{"compound": "In2NAs", "space_group": "Pmn2_1", "system": "(100) surface, 7.8 Å film", "method": "PBE+D3(BJ)", "ionization potential [eV]": 5.08}
{"compound": "MgZnF4 (magnesium zinc fluoride)", "space_group": "P-42_1m", "system": "(100) surface, 9.5 Å film", "method": "DFT (LDA)", "ionization potential [eV]": 9.36}
{"compound": "rock salt CsCl", "space_group": "Fm-3m", "system": "(001) surface, 10.3 Å film", "method": "r²SCAN+D3(BJ)", "ionization potential [eV]": 6.10, "experiment": "CsCl (Pm-3m): ionisation energy = 7.71 eV (photoelectric threshold)"}
{"compound": "4H-SiC", "system": "(10-10) surface, 8.0 Å film, hydrogen-capped", "method": "HSE06@PBE", "ionization potential [eV]": 5.64}
{"compound": "m-HfO2", "system": "(010) surface, 7.8 Å film", "method": "DFT-PBE", "ionization potential [eV]": 3.79}
{"compound": "ZB InP", "system": "(110) surface, 16.6 Å film", "method": "DFT-PBE", "ionization potential [eV]": 5.17, "experiment": "ionisation energy = 5.85 eV ((110) face, photoemission)"}
{"compound": "HfNBr", "space_group": "Pmmn", "system": "sheet, 2 layers", "method": "optB88-vdW", "ionization potential [eV]": 6.17}
{"compound": "In2GaAl2P5 (indium gallium aluminum phosphide)", "space_group": "Cm", "system": "(010) surface, 4.0 Å film", "method": "HSE06@PBE", "ionization potential [eV]": 6.13}